Formula, Symmetry, System, experiment, Theory, Remark, Result
ordered Al0.5Ga0.5Sb, P4/mmm, -, -, r2SCAN, -, volume 23.6 Å³ per atom
GaInNAs, Pmm2, -, -, PET-OMat-S (machine-learned potential), -, E_form -0.01 eV atom⁻¹
ordered NbAs0.75P0.25, P1, "P1 ordering, 50% unlike pairs", -, r2SCAN, -, volume 17.2 Å³ per atom
In3P2As, Imm2, -, -, GFN1-xTB (tight binding), -, bulk elastic modulus 62 GPa
HgSr, Cmcm, in the SrPb lattice, -, PBEsol, -, nearest-neighbor distance averaged over all atoms 3.203 Å; mean distance between the mercury site and the 9 closest atoms 3.422 Å
Mn2CuAgAs2, P-4m2, -, -, SevenNet-l3i5 (machine-learned potential), -, lowest optical phonon frequency at Γ (imaginary shown as negative) -46.03 cm-1
lanthanum scandate, R-3c, at p = 6 GPa, LaScO3 (Pnma) at ambient pressure: band gap = 6.0 eV (onset of optical conductivity), HSEsol, -, computed minimum vertical band gap 5.803 eV
CdPt7, Fm-3m, -, -, PET-OMat-S (machine-learned potential), -, E_form -0.11 eV atom⁻¹
Ta5V3N8, Fmm2, +2.25% shear strain between [001] and [100], -, LDA, -, DOS within ~0.4 eV of E_F 0.136 states/eV per atom
orthorhombic-I HfO2, Pbca, -, "HfO2 (monoclinic, P21/c): formation enthalpy = -1113 kJ/mol (298 K)", SevenNet-l3i5 (machine-learned potential), -, E_form -3.55 eV atom⁻¹
trimolybdenum phosphide, I-42m, "biaxial ε_∥ = -3.6%, (001) plane", -, TPSS, -, DOS within ~0.4 eV of E_F 0.677 states/eV per atom
ordered KCl0.5Br0.5, R-3m, "biaxial ε_∥ = +2.25%, (0001) plane", -, PET-OMat-S (machine-learned potential), -, "strain-induced change in total energy 2.511 meV per atom; average in-plane normal stress (+ tensile, − compressive) 0.490 GPa"
Ni3Ga2Sn2, Cm, +1% uniaxial strain along [100], -, r²SCAN+rVV10, -, computed energy gap 0.00 eV
rubidium copper trifluoride, Pm-3m, -, -, SCAN, -, DOS within ~0.4 eV of E_F 0.353 states/eV per atom
Rb2FCl, P4/mmm, -, -, PBE+D3(BJ), doubtful, harmonic average of the effective mass of holes over crystal directions 4.545 m0
RhIr3O8, Cmmm, -, -, MACE-MPA-0 (machine-learned potential), -, volume 11.1 Å³ per atom